Crystal, Space group, System, experiment, Functional, Remark, Result
NbBr4, C2/m, -, -, HSE06+D3(BJ)-ATM, -, calculated band gap 1.75 eV
Ru2CoNi, Pmmm, -, -, GGA-PBEsol, -, density of states within about 0.2 eV of the Fermi level 1.251 states/eV per atom; mean Fermi velocity 3.595 10⁵ m/s; spin polarisation near the Fermi level -7.41 %; shear modulus (Hill average) 152.1 GPa; Young's modulus (Hill average) 388.6 GPa; largest spin moment on one atom 0.978 μB
FeCo, -, "film, in (110) orientation,, about 10 Å thick, with Al for the outermost Fe", -, GGA-PBE, -, work function 4.59 eV
monoclinic HgCdZnMgSe₄, Pm, -, -, GGA-PBE, -, energy of formation -0.68 eV/atom
Rb5H4Cl, I4/mmm, "(001) surface, 9.3 Å film", -, r2SCAN meta-GGA, -, ionization energy 3.69 eV
rhombohedral GaInSe₂, R3m, "isolated sheet, 4 layers", -, optB88-vdW, doubtful, electron affinity 5.17 eV
YInAl2O6, Imm2, -, -, GGA-PBEsol, -, hole mass (harmonic mean over directions) 1.496 m_e; energy of mixing from YAlO3 and InAlO3 in the Imma structure 10.62 meV/atom
ZnCdGaAl3O8, R3m, "neutral Al vacancy, 28-atom cell", -, r2SCAN meta-GGA, -, net spin moment of the cell 3 μB; largest spin moment on one atom 0.536 μB
monoclinic Al₃Ga₃Sb₅P, Cm, -, -, r2SCAN meta-GGA, doubtful: it includes the strain energy of another functional's geometry, energy of formation -0.26 eV/atom
3R-MoS2, R3m, "sheet, 2 layers", "MoS2 (2H monolayer, P63/mmc): ionisation energy 6.02 eV (monolayer, UPS)", GGA-PBE, doubtful, ionization energy 5.26 eV
zinc-blende AlAs, F-43m, "(110) surface, 12.2 Å film", -, GGA-PBE, -, mean distance to the nearest neighbour 2.465 Å; distance between the film's outermost nuclei 10.61 Å; shortest distance between two atoms 2.448 Å
hexagonal tungsten sulfoselenide, P-6m2, "neutral tungsten-site vacancy (VW) (next to 6 S), 36-atom cell", -, PBE+D3(BJ), -, mean outward shift of the defect site's first shell of neighbours 0.017 Å; largest shift of a host atom 0.311 Å
rhombohedral GaInO₃, R32, -, -, GGA-PBE, -, bulk modulus 172 GPa
rhombohedral ReSTe, R3m, "isolated sheet, 1 layer", -, PBE+D3(BJ), -, mean distance to the nearest neighbour 2.509 Å; height between the outermost atoms 3.569 Å; lattice constant a 3.211 Å
orthorhombic Ge₂PBr, Pmn2₁, "isolated sheet, 2 layers", -, DFT-LDA, -, electron affinity 4.50 eV
orthorhombic Ti₃Hf₂N₅, Immm, -, -, GGA-PBEsol, -, calculated band gap 0.00 eV
Pd4Co2Si3, Amm2, "(010) surface, 15.5 Å film", -, GGA-PBEsol, -, mean distance to the nearest neighbour 2.333 Å; distance between the film's outermost nuclei 14.30 Å; shortest distance between two atoms 2.253 Å
In4Ga2As5P, Cm, -, -, MACE-MPA-0 (machine-learned potential), -, bulk modulus 57 GPa
rhombohedral AlInPAs, R3m, -, -, HSE06@PBE, -, calculated band gap 1.52 eV
NbWGe2Si2, C2/m, -, -, r2SCAN meta-GGA, -, shortest distance between two atoms 2.650 Å
GaAlO3, R32, "neutral Al vacancy, 40-atom cell", -, DFT-LDA, -, net spin moment of the cell 3 μB; largest spin moment on one atom 0.232 μB
rhombohedral Nb₂LiNaO₆, R3, -, -, RPBE, doubtful: this method may have relaxed the cell to another structure than the given one, energy of formation -2.43 eV/atom
orthorhombic TiZrSi₂, Pmc2₁, -, -, PET-OMat-S (machine-learned potential), -, bulk modulus 140 GPa
alpha-molybdenum ditelluride, -, "isolated sheet, 1 layer", -, DFT-LDA, -, hole mass (harmonic mean over directions) 0.701 m_e
rhombohedral MoWS₄, R3m, "neutral sulfur antisite on the tungsten site (SW), 24-atom cell", -, PBE+D3(BJ), -, mean outward shift of the defect site's first shell of neighbours 0.036 Å; largest shift of a host atom 0.147 Å
V₂ClF₂Br₃, -, isolated sheet, -, WC, doubtful: the cell and its end members may not have kept one structure, energy of mixing from V2Cl3Br3 and V2F3Br3 as such sheets -11.20 meV/atom
monoclinic Al₂Ga₂InAs₅(010), Cm, 8.2 Å film, -, r2SCAN meta-GGA, -, calculated smallest direct gap 1.650 eV
rhombohedral NBT, R3, -, "Bi0.5Na0.5TiO3 (rhombohedral perovskite, R3c): band gap 3.07 eV (powder, UV-vis absorption)", HSE06 hybrid DFT, -, calculated widest gap near the Fermi level 4.013 eV; calculated gap between filled and empty levels 4.013 eV
MoWSe4, P-3m1, "V substituting for W, 1 in 6", -, PBE+D3(BJ), "doubtful: the moment doesn't fit the electron count, so bands are partly filled on this k-mesh", net spin moment of the cell 0.522 μB; largest spin moment on one atom 0.227 μB
Zn3In2S6, P3m1, "neutral Zn vacancy (site 3 of 3), 33-atom cell, from the pure elements", -, optB88-vdW, doubtful: it includes the strain energy of another functional's geometry, defect formation energy 2.22 eV
double perovskite strontium zinc tungstate(010), P2₁/c, 8.4 Å film, -, GGA-PBEsol, -, calculated smallest direct gap 2.326 eV
orthorhombic IrCo₂RuSi₈, Cmmm, -, -, LAK, -, density of states within about 0.4 eV of the Fermi level 0.323 states/eV per atom